Computed values

[PBEsol+D3(BJ)] orthorhombic gold(I) iodide (Cmcm) (remark: doubtful: it relaxed to a cell whose proportions differ from the given one's by over 8%): volume = 29 Å³/atom [measured: AuI (P42/ncm): volume = 32.48 Å³/atom (diffraction)]
[DFT (r2SCAN)] Sc3Hf2ZrRu3Ir3 (Imm2), -2.25% biaxial strain in the (010) plane: volume = 16 Å³/atom
[BEEF-vdW] KBiSn2O6 (R3): volume = 14 Å³/atom
[PET-OMat-S (machine-learned potential)] rhombohedral Ru2Co3Si10 (R-3m), at 10 GPa: volume = 13 Å³/atom
[r2SCAN+rVV10] Ca2Cu3Ga (R-3m): volume = 17 Å³/atom
[SevenNet-l3i5 (machine-learned potential)] monoclinic Ti4Co2AuIn4 (P2/m): volume = 18 Å³/atom
[PET-OMat-S (machine-learned potential)] hexagonal TiW2AlC2 (P63/mmc): volume = 12 Å³/atom
[DFT (PBEsol)] cubic Mg2GeSe4 (Fd-3m): volume = 23 Å³/atom
[DFT (r2SCAN)] 87R-SiC (R3m), +0.8% biaxial strain in the (0001) plane: volume = 10 Å³/atom [measured: unstrained SiC (R3m): volume = 10.36 Å³/atom (diffraction)]
[hybrid DFT (HSE06)] rhombohedral Y5SeP4 (R-3m): volume = 23 Å³/atom
[DFT (PBEsol)] tetragonal SrIr2P2 (I4/mmm), uniaxially strained by +3% along [110]: volume = 18 Å³/atom
[DFT (PBEsol)] cubic MnNi7 (Fm-3m), at 16 GPa: volume = 10 Å³/atom
[DFT (r2SCAN)] TaAs (Fm-3m): volume = 18 Å³/atom
[MACE-MPA-0 (machine-learned potential)] PbHg2Te3 (P-3m1): volume = 31 Å³/atom
[PET-MAD-S 1.6+D3(BJ) (machine-learned potential)] Sc2Si4O11 (P-1), at 6 GPa: volume = 13 Å³/atom
[DFT (r2SCAN)] Ba2IrAl (R3m): volume = 37 Å³/atom